Simulation summary

1T-PdSe₂ by vdW-DF2 => volume per atom 24.0 Å³ per atom [measured: PdSe2 (Pbca): volume = 21.20 Å³/atom (diffraction)]
CsI₆InTlY (R3) by r²SCAN+SOC => volume per atom 49.9 Å³ per atom
GeO₂ (I-42d) by DFT-PBEsol => volume per atom 16.1 Å³ per atom [measured: GeO2 (P42/mnm): volume = 9.21 Å³/atom (diffraction)]
AuBiTe₂ (R-3m) by DFT-r2SCAN => volume per atom 28.6 Å³ per atom
BaO₈P₂Zr (P-3m1) by BEEF-vdW => volume per atom 15.7 Å³ per atom
ErKTe₂ (R-3m) by HISS => volume per atom 35.3 Å³ per atom [measured: volume = 34.06 Å³/atom (diffraction)]
cubic Na₃Sb (Fm-3m), -0.5% [001] uniaxial strain by revM06 => volume per atom 25.4 Å³ per atom [measured: unstrained Na3Sb (P63/mmc): volume = 29.48 Å³/atom (diffraction)]
AuCuAl2Se4 (I-4) by DFT-HSE06 => volume per atom 23.0 Å³ per atom
Pd₃Zn (Pm-3m), (001)-plane biaxial strain: -1.5% by PET-OMAD-S (machine-learned potential) => volume per atom 14.1 Å³ per atom
Cs2TlCl3 (Immm) by AM05 => volume per atom 39.7 Å³ per atom
Cd5STe3Se (P1) by BEEF-vdW => volume per atom 33.5 Å³ per atom
Br₂La (R3m) by HSE06+D3(BJ) => volume per atom 31.7 Å³ per atom [measured: Br2La (P63/mmc): volume = 33.71 Å³/atom (diffraction)]
AlInSb₂ (R3m), +1.6% [11-20] uniaxial strain by DFT (LDA) => volume per atom 31.2 Å³ per atom
BaGePRh₂ (I4mm) by PET-OMAD-S (machine-learned potential) => volume per atom 20.1 Å³ per atom
AsRbZn (P4/nmm) by r²SCAN0 => volume per atom 25.9 Å³ per atom
Hf₂Pb (I4/mmm) by vdW-DF3-opt1 => volume per atom 22.0 Å³ per atom